compound	symmetry	system	theory	remark	highest zone-center phonon [cm⁻¹]	experiment
BaCaIrAgN	Imma	+1% biaxial (001) strain at constant perpendicular cell length	HSE06	without LO-TO splitting	772	-
Ta2NbSi2C5	P3m1	-	PBEsol	without LO-TO splitting	771	-
HfNi2As2	P-3m1	-	PET-OMat-S (machine-learned potential)	without LO-TO splitting	284	-
Rb₂NaInI₄	P2/m	-	r2SCAN	without LO-TO splitting	112	-
CsZn₄BiAs₂	P4/mmm	0.5 GPa	HSE06	without LO-TO splitting	219	-
As₂Sb₂SeSTe₄	P2/m	-	rVV10	without LO-TO splitting	192	-
CoPt5	P4/mmm	-	EAM (force field)	without LO-TO splitting	233	-
MnAlF5	Immm	+2.4% biaxial strain in the (100) plane, other dimensions held	CHGNet 0.3.0 (machine-learned potential)	without LO-TO splitting	561	-
MgCd₂HgSe₄	I4̄2m	(001) biaxial strain, ε = -2.4%	PBEsol	without LO-TO splitting	293	-
Mg2Zn2S3Se	P3m1	-	PBEsol	without LO-TO splitting	382	-
MgY₂Ag	Fm3̄m	-	r2SCAN	without LO-TO splitting	232	-
HgZn₃SeTe₃	Pmm2	shear strain of +1.12% between the [100] and [010] directions	Stillinger-Weber (force field)	without LO-TO splitting	305	-
V₃Nb₅	P4/mmm	-	PET-OMat-S (machine-learned potential)	without LO-TO splitting	234	-
Al₂WO₆	P3̄1m	(0001) biaxial strain, ε = -3.6%	r2SCAN	without LO-TO splitting	926	-
A-type Y₂O₃	-	-	PBEsol	without LO-TO splitting	504	Y2O3 (Ia-3): highest zone-centre phonon = 592 cm⁻¹ (powder, Raman)
MgCdHg₃S₅	R3m	-	PET-MAD-S 1.6 (machine-learned potential)	without LO-TO splitting	359	-